Within PBE+D3(BJ), tetragonal CdPtSb₃ (I4mm) is found to have a cell volume per atom of 23 Å^3/atom. trigonal Fe₈Mo₂TiW (P3m1) was studied in DFT-LDA, where its cell volume per atom equals 11 Å^3/atom. cubic Be₄S₃Se (P4̄3m) was studied in DFT-LDA, where its cell volume per atom equals 14 Å^3/atom. Within GGA-PBEsol, Cr6CdGe (Pm-3) is found to have a cell volume per atom of 12 Å^3/atom. Ni4SiGe3 (Pm) was studied in GGA-PBE, where its cell volume per atom equals 13 Å^3/atom. tetragonal Na₂Zn (I4/mcm) was studied in MACE-MPA-0 (machine-learned potential) (remark: doubtful: it relaxed to a cell whose proportions differ from the given one's by over 8%), where its cell volume per atom equals 27 Å^3/atom. Cu6ZnBi (P-6m2) was studied in SevenNet-l3i5 (machine-learned potential), where its cell volume per atom equals 14 Å^3/atom. Within GFN1-xTB (tight binding), triclinic Ag₈Cl₁₀LiNa (P1̄) (remark: doubtful: it relaxed to a cell whose proportions differ from the given one's by over 8%) is found to have a cell volume per atom of 20 Å^3/atom. tetragonal Ba₂O₆ScTa (P4/mmm) was studied in GGA-PBEsol, where its cell volume per atom equals 14 Å^3/atom. Within rigid-ion Morse (force field), Sr2ZrTiO6 (I4/m) is found to have a cell volume per atom of 13 Å^3/atom. monoclinic GeN₈SiSn₄ (Pm) was studied in GGA-PBEsol, where its cell volume per atom equals 15 Å^3/atom. orthorhombic K₄Sb₃ (Cmcm) was studied in PET-MAD-S 1.6 (machine-learned potential), where its cell volume per atom equals 40 Å^3/atom. As measured, YAlO3 (P63/mmc) has a volume of 12.34 Å³/atom (diffraction). YAlO3 (R-3c) was studied in GGA-PBE, where its cell volume per atom equals 10 Å^3/atom. Within rev-vdW-DF2, monoclinic Al₃As₄P₂Sb₃ (Cm) is found to have a cell volume per atom of 24 Å^3/atom. cubic AsGa₄P₃ (P4̄3m) was studied in SCAN (remark: doubtful: the cell isn't fully relaxed), where its cell volume per atom equals 21 Å^3/atom. tetragonal SSeZn₂ (P4̄m2) was studied in DFT-LDA, where its cell volume per atom equals 20 Å^3/atom.